When trigonal TlPbUCl$_6$ (P-31c) is calculated with r²SCAN+U, the volume is 35.3 Å³/atom. We ran r²SCAN+rVV10 on monoclinic C$_4$O$_8$N$_8$Cl$_4$ (P2$_1$/c) and found that its volume is 13.8 Å³/atom. Measurements on it find a volume of 14.42 Å³/atom (150 K, diffraction). When monoclinic Li$_2$P$_3$ (C2/m) is calculated with r²SCAN, the volume is 17.3 Å³/atom. When monoclinic Li$_3$MnCl$_6$ (P2$_1$/c) is calculated with r²SCAN+U, the volume is 20.3 Å³/atom.